DFT results

crystal  symmetry  case  method  remark  result  measured
VMoCo3Ni intermetallic  C2  -  revPBE  -  density of states within about 0.4 eV of the Fermi level 1.270 states/eV per atom; spin polarisation near the Fermi level -35.71 %; largest spin moment on one atom 0.962 μB  -
Hf3 S3 Se1 Te2  P31m  sheet, 1 layer  r2SCAN  doubtful: it includes the strain energy of another functional's geometry  energy of formation -1.48 eV/atom  -
GaAl3B2As5P  Cm  -  PBE  doubtful: the gap is so narrow that the bands may be inverted  hole mass (harmonic mean over directions) 0.227 m_e  -
YInSi2O7  C2  -  SCAN  -  mean electron mass 0.47 m_e  -
PbZnTe2  P63mc  sheet, 1 layer  LDA  doubtful  electron affinity 4.13 eV  -
PdAu2 intermetallic  I4/mmm  (0 0 1) facet, 5.9 Å film  LDA  -  work function 5.58 eV  -
molybdenum indium arsenide Mo6InAs  Pm-3  mercury-on-indium substitution, 1 in 4  LDA  doubtful: it includes the strain energy of another functional's geometry  substitution energy 0.44 eV  -
Ti2Nb2Co3Ru intermetallic  Fmmm  -  PBEsol  -  volume 13.8 Å³/atom  -
Ba2 O6 Sb1 V1  Pm  -  PET-OMat-S (machine-learned potential)  doubtful: it relaxed to a cell whose proportions differ from the given one's by over 8%  shear modulus (Hill average) 24.03 GPa; Young's modulus (Hill average) 64.04 GPa; Poisson's ratio (Hill average) 0.333; longitudinal speed of sound in a polycrystal 4.418 km/s; transverse speed of sound in a polycrystal 2.212 km/s; elastic Debye temperature 280.0 K  -
ordered Na5InSe3.5S0.5  Pm  -  PBEsol  -  mean distance from S to its 6 nearest neighbours 2.809 Å; mean distance from Se to its 6 nearest neighbours 2.893 Å  -
sodium aluminum silicide NaAlSi  P4/nmm  gallium-on-silicon substitution, 1 in 8  r2SCAN  -  density of states within about 0.4 eV of the Fermi level 0.153 states/eV per atom  -
SiO2  I-4  -  non-SCC DFTB (tight binding)  doubtful  volume 14.9 Å³/atom  SiO2 (P3121): volume 12.58 Å³/atom (diffraction)
θ-Al2Cu  -  -  EAM (force field)  -  volume 14.7 Å³/atom  volume 14.96 Å³/atom (diffraction)
Co3 Ge2 Hf3 Si1  P-6  -  MACE-MPA-0 (machine-learned potential)  -  volume 15.0 Å³/atom  -
ordered CdSe0.5Te0.125S0.375  R3m  -  LDA  doubtful: the gap is so narrow that the bands may be crossed or inverted  computed band gap 0.14 eV  -
ordered KAg2Cl2I0.5Br0.5  Pm  -  PBEsol  -  mean electronic relative permittivity 3.530; long-wavelength refractive index (mean over directions) 1.879  -
magnesium zinc oxide Mg2ZnO3  P-3m1  (10-10) facet, 10.4 Å film  PBEsol  -  mean distance to the nearest neighbour 1.991 Å; distance between the film's outermost nuclei 9.456 Å; shortest distance between two atoms 1.872 Å  -
sodium cobalt zirconium fluoride NaCoZr2F11  C2/m  oxygen-on-fluorine substitution (site 5 of 5), 9.09% O  LDA+U  -  net spin moment of the cell 4 μB; largest spin moment on one atom 3.166 μB  -
cesium rubidium tin iodide CsRbSnI6  F-43m  -  revPBE  -  energy of formation -0.95 eV/atom  -
Cr2F5  C2/c  V substituting for Cr (6-fold site), 1 in 8  LDA  -  lattice constant a 7.604 Å; lattice constant b 7.237 Å; lattice constant c 6.989 Å; mean distance from the doped site to its 6 nearest neighbours 1.909 Å; change in volume per atom 0.473 %  -
barium nitride Ba2N  R-3m  (11-20) facet, 9.9 Å film  PBEsol  -  surface energy 0.35 J/m2  -
ordered NaMnP0.5As0.5  P4mm  oxygen-on-phosphorus substitution, 1 in 4  LDA  -  density of states within about 0.4 eV of the Fermi level 0.571 states/eV per atom; spin polarisation near the Fermi level -9.36 %; net spin moment of the cell 14.73 μB; largest spin moment on one atom 2.328 μB  -
In3Al2As4Sb  R3m  -  PET-OMat-S (machine-learned potential)  without LO-TO splitting  top optical phonon 341 cm-1  -
ordered WReS3.5Se0.5  Pm  -  optB88-vdW  doubtful: it includes the strain energy of another functional's geometry  energy of formation -0.69 eV/atom  -